Simulation summary

crystal, space group, system, method, remark, result, experiment
CoNiCu, "Imm2, orthorhombic", -, PBEsol, -, lattice parameter a 2.459 Å; cell length b 3.520 Å; cell parameter along the c axis 7.412 Å; density 9.378 g/cm³; nearest-neighbor distance averaged over all atoms 2.450 Å; closest atom–atom distance 2.450 Å, -
Cu3Sn(0001), "P63/mmc, hexagonal", 6.4 Å thick, LDA (VWN), doubtful: it includes the strain energy of another functional's geometry, surface energy per unit area 1.34 J m-2, -
CdSnCl4, "C2/m, monoclinic", "sheet, 1L", HSE06@PBE, -, calculated E_g (direct) 4.396 eV, -
CrSi2, "I4/mmm, tetragonal", -, PBEsol, -, volume 11.6 Å^3/atom, CrSi2 (P6422): volume = 12.02 Å³/atom (diffraction)